LaPtAu$_{2}$ in C2/c by DFT (PBEsol) -> average volume per atom 21.1 Å3/atom
tetragonal YOCl by DFT (r2SCAN) -> average volume per atom 16.9 Å3/atom; vs expt.: volume 16.75 Å³/atom (diffraction)
B$_{2}$PAs in R3m, ε$_{biax}$ = -1.2% in the (10$\bar{1}$0) plane by DFT (PBEsol) -> average volume per atom 12.3 Å3/atom
Ti$_{2}$Pt$_{3}$ in Cmcm, uniaxial strain ∥ [001]: +2.4% by MEAM (force field) -> average volume per atom 15.8 Å3/atom
Ti$_{2}$Pt$_{3}$S$_{3}$Se$_{7}$ in P3m1, at 2 GPa by r²SCAN+D3(BJ) -> average volume per atom 19.8 Å3/atom
Cd$_{2}$Be$_{4}$Se$_{3}$Te$_{3}$ in P3m1, ε$_{biax}$ = +2.4% in the (0001) plane by GAM -> average volume per atom 26.2 Å3/atom
W2Ru5Ni in Amm2, -1% biaxial strain in the (001) plane by PET-MAD-S 1.6 (machine-learned potential) -> average volume per atom 13.5 Å3/atom
Mo$_{2}$Si in P$\bar{3}$1m, ε$_{biax}$ = -0.75% in the (0001) plane by DFT (r2SCAN) -> average volume per atom 17.5 Å3/atom
C20H24N4O10 in P-1 by PET-MAD-S 1.6+D3(BJ) (machine-learned potential) -> average volume per atom 9.2 Å3/atom; vs expt.: volume 9.40 Å³/atom (90 K, diffraction)
Hf3SnO8 in Cmmm by SevenNet-0 (machine-learned potential) -> average volume per atom 11.1 Å3/atom
URuB4 in Cmmm, +3% uniaxial strain along [001] by DFT (PBEsol) -> average volume per atom 10.0 Å3/atom
C$_{18}$H$_{12}$N$_{2}$S$_{2}$ in P$\bar{1}$, at 4 GPa by r²SCAN+D3(BJ)-ATM -> average volume per atom 8.9 Å3/atom
ZnCoAl$_{4}$O$_{8}$ in F$\bar{4}$3m by PET-OMat-S (machine-learned potential) -> average volume per atom 9.8 Å3/atom
Ni$_{4}$Au$_{2}$CuAgPb$_{8}$ in C2/m, at 1 GPa by DFT (r2SCAN) -> average volume per atom 21.0 Å3/atom
Li$_{3}$PSe$_{4}$ in Pmn2$_{1}$ by hybrid DFT (HSE06) -> average volume per atom 23.2 Å3/atom
RbLiPbF6 in P312 by DFT (r2SCAN) -> average volume per atom 17.5 Å3/atom
In$_{3}$AlO in Pm$\bar{3}$m by MACE-MPA-0 (machine-learned potential) -> average volume per atom 20.7 Å3/atom
Co$_{4}$P$_{4}$Se$_{3}$S in R3 by PET-OMat-S (machine-learned potential) -> average volume per atom 14.3 Å3/atom
IrRhGe$_{4}$ in P4/mmm by BLYP -> average volume per atom 19.0 Å3/atom
cubic antiperovskite Ca3GeO in Pm-3m, at 1 GPa by DFT (r2SCAN) -> average volume per atom 20.7 Å3/atom; vs expt.: Ca3GeO (Pm-3m) at ambient pressure: volume 21.14 Å³/atom (diffraction)
Cu$_{2}$Al$_{5}$ in R$\bar{3}$m, ε$_{biax}$ = +1.6% in the (0001) plane by EAM (force field) -> average volume per atom 15.6 Å3/atom
CrVTiN$_{3}$ in P3m1 by DFT (PBEsol) (remark: not the ground state) -> average volume per atom 8.7 Å3/atom
Mn$_{7}$Pd$_{9}$ in I4/mmm by DFT (PBEsol) (remark: not the ground state) -> average volume per atom 14.4 Å3/atom
Ba$_{2}$NiSi$_{3}$ in P$\bar{6}$2m by DFT (r2SCAN) -> average volume per atom 24.4 Å3/atom